Calculated properties

Task: estimate the GGA-PBE result for Al3GaO6 (space group No. 8).
Answer: mean electron mass 0.36 electron masses

Task: estimate the LAK result for ZrPbO3 (space group No. 38) ((001)-plane biaxial strain: +1.6%).
Answer: mean electron mass 0.37 electron masses

Q: What does DFT-LDA give for Bi2Na3PS6 (space group No. 164) (remark: doubtful: it includes the strain energy of another functional's geometry)?
A: The energy of formation is -0.69 eV per atom.

Q: What does GGA-PBE give for SnGe3HfSiN8 (space group No. 6) (+1.5% uniaxial deformation along [100])?
A: The lattice constant a is 8.297 Å, the lattice constant b is 3.190 Å, the lattice constant c is 8.376 Å, the density is 5.621 g/cm³, the mean distance to the nearest neighbour is 1.865 Å and the shortest distance from Ge to its first shell of neighbours is 1.853 Å.

Q: What does PET-MAD-S 1.6 (machine-learned potential) give for SrSiN2 (space group No. 129) (remark: without LO-TO splitting)?
A: The top optical phonon is 947 cm⁻¹.

Task: estimate the GGA-PBEsol result for Sc2InGaO6 (space group R3) (+1.5% uniaxial strain along [1-100]).
Answer: volume 11.4 Å³ per atom

Q: What does SevenNet-0 (machine-learned potential) give for Pb2TiNbO6 (space group P4/mmm)?
A: The volume is 13.3 Å³ per atom.

Experiment gives TaPd3 (I4/mmm) a volume of 15.01 Å³/atom (diffraction).
Task: estimate the GGA-PBE result for D022 TaPd3.
Answer: volume 15.5 Å³ per atom

Task: estimate the GGA-PBE result for GaIn2N2As (space group No. 156) (+2% uniaxial deformation along [0001]).
Answer: lattice constant a 3.685 Å, lattice constant c 18.91 Å, density 6.007 g/cm³, mean distance to the nearest neighbour 2.212 Å, shortest distance from Ga to its first shell of neighbours 1.964 Å and longest distance from Ga to its first shell of neighbours 2.198 Å

Q: What does GGA-PBEsol give for MoCsF3 (space group No. 221)?
A: The energy of formation is -1.79 eV per atom.

Task: estimate the GGA-PBEsol result for an isolated sheet of GaIn5Se6 (strained +3% along both in-plane axes).
Answer: mean distance to the nearest neighbour 2.617 Å, height between the outermost atoms 5.285 Å, shortest distance from Ga to its first shell of neighbours 2.496 Å and longest distance from Ga to its first shell of neighbours 2.620 Å

Task: estimate the PBE+D3(BJ) result for In4Se3S (space group R3m) (at 2 GPa).
Answer: change in volume -5.563 %

Q: What does HSE06@PBE give for an isolated sheet of BiSbTe3 (strained +1.6% along both in-plane axes)?
A: The theoretical band gap is 1.09 eV.

Task: estimate the PBE+D3(BJ) result for cristobalite-like BPO4.
Answer: mean electron mass 0.58 electron masses

Q: What does HSE give for a sheet of Sc2SeTe2 (+3% uniaxial strain in its plane, at right angles to a shortest lattice vector)?
A: The theoretical band gap is 1.45 eV.

Q: What does GGA-PBE give for TiCrCN (space group No. 8) (under 4.5 GPa pressure)?
A: The density of states within about 0.4 eV of the Fermi level is 0.360 states/eV per atom and the largest spin moment on one atom is 1.516 μB.

Task: estimate the GGA-PBEsol result for TiHf3O8 (space group No. 121).
Answer: theoretical band gap 3.33 eV

Task: estimate the revTPSS result for Pd4ZrCaP4 (space group No. 12).
Answer: theoretical band gap 0.00 eV

Task: estimate the GGA-PBEsol result for Y3Sc4N7 (space group No. 12) (in the Sc4In3N7 lattice).
Answer: theoretical band gap 0.00 eV

Q: What does GGA-PBE give for InNi6As (space group No. 123) ((001)-plane biaxial strain: -1.5%)?
A: The strain normal to the (001) plane is 1.720 %.

Task: estimate the PBEsol+U result for InZnScO4 (space group No. 160).
Answer: theoretical band gap 1.74 eV

Task: estimate the GGA-PBE result for ZrHf5N6 (space group No. 10).
Answer: theoretical band gap 0.00 eV

Task: estimate the r²SCAN result for Ti3Nb2N5 (space group Immm) (+1% biaxial strain in the (001) plane).
Answer: theoretical band gap 0.00 eV

Task: estimate the GGA-PBEsol result for ThZr2O6 (space group P-31m).
Answer: transverse speed of sound in a polycrystal 3.210 km/s and elastic Debye temperature 443.4 K